Simulation summary

- W3GeSi5 in Fmm2, no. 42, Ge_W⁰ (next to 3 Ge and 7 Si), 27-atom cell, μi = μi(pure element): PET-OMat-S (machine-learned potential) formation energy 4.2 eV
- Hf3Ru4Al in R-3m, neutral Al-on-Hf antisite (14-fold site), 32-atom cell, from the pure elements: hybrid DFT (HSE06) (remark: doubtful: it includes the strain energy of another functional's geometry) formation energy 0.8 eV
- Rb2HgGeSe4, (001) thin film, approximately 14 Å thick, indexed in the unit cell of the ordered structure: N12 work function 5.0 eV
- Al5B2N7 in R3m, no. 160: MS2 calculated widest gap near the Fermi level 3.035 eV, calculated gap between filled and empty levels 3.035 eV
- La3ZnN in R-3c: r2SCAN+D3(BJ) density of states within about 0.2 eV of the Fermi level 0.422 states/eV per atom
- V6AlSn in Pm-3, no. 200, Cd_Al, on 1 of 4 sublattice sites: rMS-RPBEl (remark: doubtful: it includes the strain energy of another functional's geometry) substitution energy 1.3 eV
- YSAG (Y3Sc2Al3O12), Sc_Al⁰, supercell size: 80 atoms: hybrid DFT (HSE06) calculated widest gap near the Fermi level 6.279 eV, calculated gap between filled and empty levels 6.279 eV; vs expt.: undoped Y3Sc2Al3O12 (garnet, Ia-3d): band gap = 6.0 eV (298 K)
- B2NP (100) in Pmn2_1, no. 31, t_film = 4.3 Å: r2SCAN+D3(BJ)-ATM surface energy 1.0 J/m²
- CeRh2Ge2 in I4/mmm, no. 139: LDA+SOC (remark: doubtful) magnetic moment 0.1 μB per atom
- Sn3Ge5Se5Te3 in Pm, no. 6, Vac_Ge⁰ (site 1 of 5), supercell size: 32 atoms: rVV10 (remark: doubtful: the cells may differ in a second way, such as a distortion that only some of them made, so their differences needn't come from the stated change) mean outward shift of the defect site's first shell of neighbours 0.362 Å, largest shift of a host atom 1.165 Å
- ZrTiSe4 in C2/m, sheet, 1 layer: r2SCAN+D3(BJ) mean distance to the nearest neighbour 2.592 Å, height between the outermost atoms 3.130 Å, lattice constant a 3.679 Å, lattice constant b 6.370 Å
- alpha-MoB2 in P6/mmm: DFT (r2SCAN) density of states within about 0.4 eV of the Fermi level 0.472 states/eV per atom
- MgZn4S4Te (11-20) in R3m, no. 160, t_film = 3.9 Å: r2SCAN+rVV10+SOC calculated band gap 3.3 eV
- Ti5Fe4Ga in P4/mmm, no. 123, Fe_Ti⁰ (site 3 of 3), supercell size: 40 atoms: DFT (PBEsol) mean outward shift of the defect site's first shell of neighbours -0.046 Å, largest shift of a host atom 0.112 Å
- MgCd6Se6Te in R3m: hybrid DFT (HSE06) calculated widest gap near the Fermi level 1.413 eV, calculated gap between filled and empty levels 1.413 eV
- SnPtS3Se in Cm, no. 8, Sn_Pt⁰, 36-atom cell, μi = μi(pure element): HSE06+D3(BJ) (remark: doubtful: it includes the strain energy of another functional's geometry) formation energy -0.5 eV
- L12 Ag3In, Mn_In, on 1 of 8 sublattice sites: DFT-LDA (remark: doubtful: it includes the strain energy of another functional's geometry) substitution energy 1.6 eV
- Al2BP3 in Cm, neutral Al vacancy (site 2 of 4), 72-atom cell, from the pure elements: hybrid DFT (HSE06) (remark: doubtful: it includes the strain energy of another functional's geometry) formation energy 4.7 eV
- Mo3RuFe8 in P3m1, no. 156, Vac_Mo⁰ (next to 12 Fe and 4 Mo), 36-atom cell, μi = μi(pure element): mBEEF (remark: doubtful: it includes the strain energy of another functional's geometry) formation energy 2.6 eV
- Y2SiSe in R-3m, no. 166: DFT-LDA density of states within about 0.2 eV of the Fermi level 0.240 states/eV per atom, mean Fermi velocity 4.569 10⁵ m/s
- YSc6InN8 in C2/m, neutral In-on-Sc antisite (site 1 of 3), 32-atom cell, from the pure elements: DFT-LDA (remark: doubtful: it includes the strain energy of another functional's geometry) formation energy 4.5 eV
- SiBiTe3 in R-3, no. 148, atomically thin sheet, 3-layer slab: sX-LDA calculated smallest direct gap 1.317 eV; vs expt.: bulk SiBiTe3 (R-3): band gap = 0.25 eV (infrared absorption edge)
- Na2Li2TaNb3Te8 in Cm: DFT (r2SCAN) mean distance from Nb to its 6 nearest neighbours 2.819 Å, mean distance from Ta to its 6 nearest neighbours 2.812 Å
- MgY2CrB in P4/mmm, no. 123: DFT-LDA density of states within about 0.4 eV of the Fermi level 0.941 states/eV per atom, spin polarisation near the Fermi level -20.14 %, largest spin moment on one atom 2.373 μB